## WGaF$_{6}$ (F-43m, #216)
r2SCAN results
remark: doubtful
lattice constant a: 8.342 Å

## Zr$_{2}$FeSi$_{2}$ (C2/m, #12), -1% uniaxial strain parallel to [001]
r2SCAN results
lattice constant a: 9.851 Å
lattice constant b: 3.915 Å
lattice constant c: 9.370 Å
density: 6.146 g/cm³
mean distance to the nearest neighbour: 2.456 Å
shortest distance from Si to its first shell of neighbours: 2.245 Å

## WCrSi$_{4}$C$_{6}$ (P3m1, #156), +2.4% isotropic strain within the (0001) plane
PBEsol results
lattice constant a: 3.164 Å
lattice constant c: 15.64 Å
density: 5.147 g/cm³
mean distance to the nearest neighbour: 1.927 Å
shortest distance from Si to its first shell of neighbours: 1.906 Å
longest distance from Si to its first shell of neighbours: 1.940 Å

## C$_{4}$H$_{12}$Br$_{4}$FeAs (F-43m, #216), at a pressure of 2 GPa
HSE06+D3 results
lattice constant a: 10.56 Å
density: 2.881 g/cm³
mean distance to the nearest neighbour: 1.405 Å
shortest distance from H to its first shell of neighbours: 1.087 Å
longest distance from H to its first shell of neighbours: 1.087 Å
change in volume: -15.56 %

## rock-salt CdTe (Fm-3m), -0.75% biaxial strain in the (111) plane
r2SCAN results
lattice constant a: 6.071 Å
density: 7.127 g/cm³
mean distance to the nearest neighbour: 3.035 Å
shortest distance from Cd to its first shell of neighbours: 3.035 Å
longest distance from Cd to its first shell of neighbours: 3.035 Å
strain normal to the (111) plane: 0.803 %
experimental value: unstrained CdTe (F-43m): density = 5.85 g/cm³ (polycrystal, hot-pressed)

## SmCoSi (P4/nmm, #129), at a pressure of 9 GPa
PBEsol results
lattice constant a: 3.787 Å
lattice constant c: 6.686 Å
density: 8.221 g/cm³
mean distance to the nearest neighbour: 2.462 Å
shortest distance from Si to its first shell of neighbours: 2.239 Å
longest distance from Si to its first shell of neighbours: 2.239 Å
experimental value: SmCoSi (P4/nmm) at ambient pressure: a = 4.01, c = 6.776 Å

## InGaAlTe$_{3}$ (Cm, #8)
HSE06+D3 results
lattice constant a: 18.07 Å
lattice constant b: 4.157 Å
lattice constant c: 10.84 Å
density: 5.018 g/cm³
mean distance to the nearest neighbour: 2.624 Å
β of the conventional cell: 104.9 °

## Cu$_{2}$Te (Cmcm, #63), +2% isotropic strain within the (010) plane
r2SCAN+D3(BJ) results
lattice constant a: 4.154 Å
lattice constant b: 13.89 Å
lattice constant c: 4.041 Å
density: 7.257 g/cm³
mean distance to the nearest neighbour: 2.506 Å
shortest distance from Te to its first shell of neighbours: 2.546 Å
experimental value: unstrained Cu2Te (phase not stated): density = 7.27 g/cm³